First-principles data

When C15H12N2O3 (space group P21, no. 4) is calculated with r2SCAN+rVV10, the bulk modulus is 11 GPa.

We ran DFT (r2SCAN) on BaCaTa2O7 (space group Immm, no. 71) and found that its bulk modulus is 140 GPa.

When Y5Mn2Te2 (space group Cmcm, no. 63) is calculated with r2SCAN+rVV10, the bulk modulus is 60 GPa.

When Mn5Ir (space group Amm2) is calculated with DFT (r2SCAN), the bulk modulus is 111 GPa.

When C6H4O2N2 (space group P-1) is calculated with r2SCAN+rVV10, the bulk modulus is 13 GPa.

When SrLuCuS3 (space group Cmcm, no. 63) is calculated with DFT (r2SCAN), the bulk modulus is 63 GPa.

When CaZrIr2Al (space group I-4m2, no. 119) is calculated with DFT (r2SCAN), the bulk modulus is 127 GPa.

We ran DFT (r2SCAN) on YMgTiS4 (space group Imma) and found that its bulk modulus is 72 GPa.

We ran DFT (r2SCAN) on ScHfN2 (space group P4/mmm, no. 123) and found that its bulk modulus is 252 GPa.

When MgZrIn2 (space group P4/mmm, no. 123) is calculated with DFT (r2SCAN), the bulk modulus is 80 GPa.

We ran DFT (r2SCAN) on LaAl12 (space group I4/mmm, no. 139) and found that its bulk modulus is 83 GPa.

When DyMn2O5 (space group Pbam) is calculated with r2SCAN+U, the bulk modulus is 179 GPa.

When CsDyZnTe3 (space group Cmcm, no. 63) is calculated with r2SCAN+rVV10, the bulk modulus is 23 GPa.

We ran DFT (r2SCAN) on SrLaAl4 (space group F-43m, no. 216) and found that its bulk modulus is 61 GPa.

When PdTe2 (palladium ditelluride) (space group Cmc21, no. 36) is calculated with r2SCAN+rVV10, the bulk modulus is 49 GPa. Measurements on PdTe2 (trigonal layered CdI2-type, P-3m1) find a bulk modulus of 62.9 GPa (powder, 300 K, high-pressure XRD).

When YPdZnGa2 (space group I-4m2) is calculated with DFT (r2SCAN), the bulk modulus is 102 GPa.

We ran DFT (r2SCAN) on Zr6InSn (space group P-6m2) and found that its bulk modulus is 103 GPa.

We ran DFT (r2SCAN) on La2SnSi2 (space group P4/mbm, no. 127) and found that its bulk modulus is 66 GPa.

When Mg2HfIn4 (space group Cmmm, no. 65) is calculated with DFT (r2SCAN), the bulk modulus is 60 GPa.

When Ni2SiO4 (space group Fd-3m) is calculated with r2SCAN+U, the bulk modulus is 225 GPa. Experimentally, Ni2SiO4 (Fd-3m) has a bulk modulus of 226 GPa (spinel, single crystal, 298 K, adiabatic).

We ran r2SCAN+rVV10 on Ag2ZnSnTe3S (space group Cm, no. 8) and found that its bulk modulus is 50 GPa.

When Rb3Nb(O2)4 (rubidium tetraperoxoniobate) (space group I-42m, no. 121) is calculated with DFT (r2SCAN), the bulk modulus is 34 GPa.

When Ba3Bi4O12 (space group Im-3m, no. 229) is calculated with DFT (r2SCAN), the bulk modulus is 122 GPa.

We ran r2SCAN+rVV10 on BaLaCuSe3 (space group Cmcm, no. 63) and found that its bulk modulus is 47 GPa.

When LiTlCrO4 (space group P63, no. 173) is calculated with DFT (r2SCAN), the bulk modulus is 32 GPa.

We ran r2SCAN+U on Sr4FeRuO8 (space group Cmmm, no. 65) and found that its bulk modulus is 131 GPa.

When Fe3Sb (space group Fm-3m, no. 225) is calculated with DFT (r2SCAN), the bulk modulus is 133 GPa.

When Ba3Al2F12 (space group Pnnm, no. 58) is calculated with DFT (r2SCAN), the bulk modulus is 66 GPa.

We ran DFT (r2SCAN) on SrAuGe3 (space group I4mm, no. 107) and found that its bulk modulus is 73 GPa.

When Zn7P10 (space group Fdd2, no. 43) is calculated with DFT (r2SCAN), the bulk modulus is 76 GPa.

We ran DFT (r2SCAN) on BaCa6Mg2 (space group C2/m, no. 12) and found that its bulk modulus is 19 GPa.

We ran DFT (r2SCAN) on Ti5In2Al (space group I4/mmm) and found that its bulk modulus is 105 GPa.